First-principles data

At the DFT (LDA) level, MgCd2ZnSe4 in Pm (pressure: 1 GPa) shows a volume of 25.2 Å³ per atom.
At the DFT (r2SCAN) level, KRb3Pd2H4 in Amm2 shows a volume of 23.0 Å³ per atom.
At the r²SCAN+rVV10 level, KPbTlBr6 in P312 shows a volume of 36.5 Å³ per atom.
At the mBEEF level, BaNiO3 in P63mc (uniaxially strained by +3% along [11-20]) shows a volume of 13.8 Å³ per atom. As measured, unstrained BaNiO3 (P63mc) has a volume of 13.20 Å³/atom (diffraction).
According to DFT (r2SCAN), Mg2GeO4 in I-42m has a volume of 13.3 Å³ per atom. In the lab, Mg2GeO4 (Fd-3m) shows a volume of 10.01 Å³/atom (diffraction).
According to OFR2, SrAg4Sb2 in R-3m has a volume of 22.8 Å³ per atom. When it is measured, the volume is 23.19 Å³/atom (295 K, diffraction).
According to DFT-PBEsol, KAuGe2 in P4/mmm has a volume of 42.9 Å³ per atom.
According to vdW-DF-cx, Hg4MgZnSe4Te2 in C222 has a volume of 28.9 Å³ per atom.
At the DFT (LDA) level, SiSn in P63mc (at 4 GPa) shows a volume of 24.5 Å³ per atom.
At the DFT-PBEsol level, Nb4Rh4Bi3Sb in P-43m shows a volume of 20.2 Å³ per atom.
At the GFN1-xTB (tight binding) level, GaAl4BAs6 in Cm shows a volume of 20.4 Å³ per atom.
According to r²SCAN+D4, Ga4CN2O in I-42m has a volume of 11.6 Å³ per atom.
At the revPBE0 level, Rb2LiTcO4 in I-4 shows a volume of 17.5 Å³ per atom.
At the DFT (r2SCAN) level, Nb2TaVC4 in R-3m shows a volume of 10.7 Å³ per atom.
At the DFT-PBEsol level, NbRuMo4 in Cmmm shows a volume of 15.3 Å³ per atom.
At the DFT (r2SCAN) level, Ta2O5 in Pmmn ((100) in-plane biaxial strain of +1.6%) shows a volume of 14.1 Å³ per atom. In experiments on unstrained Ta2O5 (Pmmm), the volume is 12.73 Å³/atom (diffraction).
At the BEEF-vdW level, Ca3MgAg2 in P4/mmm shows a volume of 28.4 Å³ per atom.
According to PET-OMat-S (machine-learned potential), Ga8AsN7 in P3m1 has a volume of 13.0 Å³ per atom.
At the DFT-PBEsol level, CaS2 in Cmcm shows a volume of 23.4 Å³ per atom.
According to DFT (r2SCAN), ordered Cd0.25Zn0.75S in R3m (pressure: 3 GPa) has a volume of 20.2 Å³ per atom.
At the DFT (r2SCAN) level, PbSn2ZnTe4 in C2/m shows a volume of 30.7 Å³ per atom.
According to DFT (r2SCAN), Ni3PtSi8 in Pm-3m has a volume of 13.8 Å³ per atom.
At the MS0 level, CuGeP2 in I-42d shows a volume of 18.5 Å³ per atom.
According to DFT (LDA), BaSi2 in P6/mmm (uniaxially strained by +1% along [11-20]) has a volume of 23.8 Å³ per atom. Measurements on unstrained BaSi2 (P6/mmm) find a volume of 26.87 Å³/atom (diffraction).